DFT results

* TiO2 in Pca21, on the lattice of HfO2: HSEsol computed electronic band gap 3.45 eV [measured: unstrained TiO2 (I41/amd): optical gap 3.2 eV (the edge, not the first allowed direct transition, at room temperature, by optical absorption)]
* Al1 As2 Ga1 In2 P2 in Pm: DFT-HSE06 computed electronic band gap 1.07 eV
* InB2Sb3 in Fmm2: DFT-r2SCAN computed electronic band gap 0.00 eV
* Au1 Br1 Ga1 N1 in R3m, on the lattice of AuGaNCl: DFT-r2SCAN computed electronic band gap 0.00 eV
* Ba1 O6 Sr1 Zr2 in Pmm2: DFT (LDA) computed electronic band gap 3.22 eV
* Mo1 Te4 W1 in Cm: GLLB-SC computed electronic band gap 1.32 eV
* O6 Pb2 Ti1 Zr1 in Amm2, -2.25% biaxial strain in the (001) plane: DFT-PBE computed electronic band gap 2.33 eV
* Hf2 O5 Rb2 in P4/mmm: DFT-PBEsol computed electronic band gap 1.86 eV